DFT-PBE run on monoclinic Ni3Sn2Sb2 (nickel tin antimonide) in No. 12, +1% biaxial strain in the (001) plane finished: lattice constant a = 12.46 Å, b = 4.136 Å, c-axis length = 5.259 Å, calculated density = 8.253 g/cm3, mean NN distance = 2.610 Å, shortest Sn nearest-neighbour distance = 2.656 Å
vdW-DF-cx run on TaAl in P4/mmm finished: electronic density of states near the Fermi level (within about 0.2 eV) = 0.377 states/eV per atom, avg. Fermi velocity vF = 5.692 10⁵ m/s
r2SCAN+rVV10 run on W2Re2S4TeSe3 in Pm, at 1.5 GPa finished: electronic density of states near the Fermi level (within about 0.4 eV) = 0.368 states/eV per atom
WC run on SnPtS2Se2, isolated sheet finished: IP = 6.0 eV
DFT-PBEsol run on hexagonal RhCo intermetallic in No. 187, +2.4% biaxial strain in the (10-10) plane, other dimensions held finished: electronic density of states near the Fermi level (within about 0.2 eV) = 1.137 states/eV per atom, avg. Fermi velocity vF = 3.514 10⁵ m/s, spin polarization near the Fermi level = -20.49 %, maximum local spin moment = 1.972 μB, strain energy = 23.35 meV/atom, ⟨σ∥⟩ (tension positive) = 12.18 GPa
DFT-PBEsol run on monoclinic Mg2CdZn5O8 (magnesium cadmium zinc oxide) in No. 8, +1% biaxial strain in the (001) plane finished: hole effective mass (harmonic mean over directions) = 0.660 m_0, strain energy = 1.134 meV/atom, ⟨σ∥⟩ (tension positive) = 1.539 GPa
DFT-PBEsol run on HfSn2S5Se, sheet finished: calculated direct band gap = 0.995 eV
DFT-PBEsol run on cubic selenium in No. 221, +1.2% biaxial strain in the (001) plane finished: atomic volume = 22 A^3/atom; vs expt.: unstrained Se (P21/c): volume 30.28 Å³/atom (diffraction)
SevenNet-l3i5 (machine-learned potential) run on CaCdZnO3 in P3m1, -4.5% biaxial strain in the (0001) plane finished: atomic volume = 15 A^3/atom
PBE+U run on monoclinic MnGaTe2I in No. 10 finished: total magnetic moment per atom = 0.0 Bohr magnetons per atom
DFT-PBEsol run on Fe3P in I-4, +1% uniaxial strain along [001] finished: electronic density of states near the Fermi level (within about 0.4 eV) = 0.973 states/eV per atom, spin polarization near the Fermi level = -22.56 %, maximum local spin moment = 2.058 μB, strain energy = 0.896 meV/atom, stress along the uniaxial loading direction (positive for tension) = 2.446 GPa; vs expt.: unstrained Fe3P (Fe3P type, I-4): ordered moment 1.25 μB (for Fe, Fe(III) site, neutron diffraction)
PET-OMAD-S (machine-learned potential) run on rhombohedral elemental silver in No. 166 finished: atomic volume = 17 A^3/atom; vs expt.: Ag (Fm-3m): volume 16.87 Å³/atom (diffraction)
CHGNet 0.3.0 (machine-learned potential) run on cubic KTaSe3 (potassium tantalum selenide) in No. 221 finished: atomic volume = 27 A^3/atom
PET-OMat-S (machine-learned potential) run on trigonal SnSi5C6 in No. 156, -1.6% biaxial strain in the (0001) plane finished: strain energy = 8.966 meV/atom, ⟨σ∥⟩ (tension positive) = -8.058 GPa
DFT-PBE run on orthorhombic ordered CoGe0.5Si0.5 in No. 51 finished: formation energy = -0.2 eV atom⁻¹
revPBE run on cubic tetranickel nitride finished: electronic density of states near the Fermi level (within about 0.2 eV) = 1.621 states/eV per atom, spin polarization near the Fermi level = -63.01 %, maximum local spin moment = 0.728 μB